Simulation summary

When Ga₃SbAs₂ [P3m1] is calculated with PET-OMAD-S (machine-learned potential), the volume per atom is 24.6 Å^3/atom.
When AlGa₂PAs₂ [Imm2] (+1% (001) biaxial strain) is calculated with GGA-PBE (remark: doubtful), the static dielectric constant ε_0 is 14.0.
When Mg₈CoNiO₁₀ (magnesium cobalt nickel oxide) [P1] is calculated with PBE+U, the ΔE_f is -2.63 eV atom⁻¹.
When Nb₄VN₅ (niobium vanadium nitride) [I4/mmm] is calculated with GGA-PBEsol, the volume per atom is 10.2 Å^3/atom.
When SnSiO₄ [I4₁md] (under uniaxial strain of +1% in the [001] direction) is calculated with rigid-ion Morse (force field), the volume per atom is 10.2 Å^3/atom.
When chalcopyrite CuInSe2 [I-42d] (+0.75% biaxial strain in the (001) plane) is calculated with GGA-PBEsol, the volume per atom is 24.2 Å^3/atom. Experimentally, unstrained CuInSe2 (I-42d) has a volume of 24.29 Å³/atom (diffraction).
We ran PET-OMat-S (machine-learned potential) on beta-antimony tetroxide [C2/c] (under uniaxial strain of +0.8% in the [001] direction) and found that its volume per atom is 13.5 Å^3/atom. In the lab, unstrained SbO2 (C2/c) shows a volume of 12.66 Å³/atom (diffraction).
When silica [C2] (+1% (001) biaxial strain) is calculated with GGA-PBE, the longest O bond length in the first coordination shell is 1.654 Å and the perpendicular strain ε_⊥ along the (001) normal is -0.779 %.
We ran GGA-PBEsol on SnGe2SiO8 [C2] (+3% biaxial strain in the (100) plane, other dimensions held) and found that its calculated minimum direct band gap is 2.923 eV.
When B4 zinc oxide (under uniaxial strain of -1% in the [1-100] direction) is calculated with PW91, the m_e* is 0.16 m0. When unstrained ZnO (wurtzite, P63mc) is measured, the electron mass is 0.28 m_e (isotropic).
When Sn2Ge5Si [Pm] (+3% uniaxial strain along [100]) is calculated with PBE+D3(BJ), the volume per atom is 26.1 Å^3/atom.
We ran vdW-DF-cx on C15 Al₂Ca [Fd-3m] (at 1 GPa) and found that its calculated E_g is 0.00 eV.
We ran LDA (VWN) on PbSnSe₃ (lead tin selenide) [R3m] and found that its density of states within about 0.2 eV of the Fermi energy is 0.294 states/eV per atom.
We ran PET-OMat-S (machine-learned potential) on MnFe3PdNi3 [P4mm] (remark: without LO-TO splitting) and found that its ω_max(Γ) is 268 1/cm.
When MgZnO₂ (magnesium zinc oxide) [Cmmm] is calculated with LDA, the ΔE_f is -2.15 eV atom⁻¹.
When Ta3Nb3C4N2 [Pm] (+3% uniaxial strain along [001]) is calculated with GGA-PBE, the longest Nb bond length in the first coordination shell is 2.220 Å and the average strain perpendicular to the loading direction is -0.861 %.
We ran GGA-PBE on CrGa4 [Immm] (remark: not the ground state) and found that its density ρ is 5.868 g/cm3, its mean nearest-neighbour distance is 2.516 Å, its a-axis lattice constant is 4.421 Å, its unit-cell edge length b is 5.856 Å, its unit cell dimension c is 7.233 Å and its average Cr-site bond length (12 nearest neighbors) is 2.898 Å.
We ran SevenNet-0 (machine-learned potential) on Zn₂PBr [P-6m2] and found that its ΔE_f is -0.21 eV atom⁻¹.
When Sn₃SiO₈ [Immm] is calculated with rSCAN (remark: doubtful: it includes the strain energy of another functional's geometry), the ΔE_f is -2.12 eV atom⁻¹.
When Hf3Zr2N5 [R-3m] (-0.5% biaxial strain in the (0001) plane) is calculated with MACE-MPA-0 (machine-learned potential), the energy relative to the unstrained structure is 0.780 meV per atom and the average of the two in-plane principal stresses (tension taken as positive) is -2.118 GPa.
We ran SevenNet-l3i5 (machine-learned potential) on Sr2MgB2S6 [C2/m] and found that its volume per atom is 21.4 Å^3/atom.
When TaVSe₅ (tantalum vanadium selenide) [I4mm] (at 1.5 GPa) is calculated with GGA-PBE, the change in cell volume is -4.086 %.
When double perovskite TiLa₂MgO₆ (at 9 GPa) is calculated with GGA-PBE, the a-axis lattice constant is 5.509 Å, the unit-cell edge length b is 5.523 Å, the unit cell dimension c is 9.529 Å, the density ρ is 6.255 g/cm3, the mean nearest-neighbour distance is 2.044 Å and the smallest first-neighbour distance of oxygen is 1.947 Å. Experimentally, TiLa2MgO6 (P21/c) has a = 5.564 Å (powder XRD, on the paper's own axes).
We ran vdW-DF on RuNi2Cd [Fm-3m] and found that its net magnetic moment μ is 0.62 μB/atom.
When WMo₂ intermetallic [P-3m1] (+1.2% (0001) biaxial strain) is calculated with EAM (force field) (remark: without LO-TO splitting), the ω_max(Γ) is 246 1/cm.
We ran RPBE on cesium dibromochloride [P4/mmm] (remark: doubtful: it includes the strain energy of another functional's geometry) and found that its ΔE_f is -1.01 eV atom⁻¹.
When palladium [R-3m] is calculated with GFN1-xTB (tight binding) (remark: without LO-TO splitting), the ω_max(Γ) is 164 1/cm.
We ran LAK on Ti₂Mo₂VN₅ (titanium molybdenum vanadium nitride) [I4mm] (remark: doubtful: it includes the strain energy of another functional's geometry) and found that its ΔE_f is -0.98 eV atom⁻¹.
When Nb₂RuAg intermetallic [P4/mmm] is calculated with r²SCAN, the calculated E_g is 0.00 eV.
When Cu2NF [P-4m2] (+2.4% uniaxial strain along [110]) is calculated with SevenNet-0 (machine-learned potential), the volume per atom is 11.9 Å^3/atom.
We ran HSE on WReS₄ (tungsten rhenium sulfide) [P-6m2] (at 1 GPa) and found that its calculated E_g is 0.00 eV.
When 4H-silver is calculated with optB88-vdW, the density of states within about 0.2 eV of the Fermi energy is 0.279 states/eV per atom and the Fermi velocity averaged over the Fermi surface is 13.55 10⁵ m/s.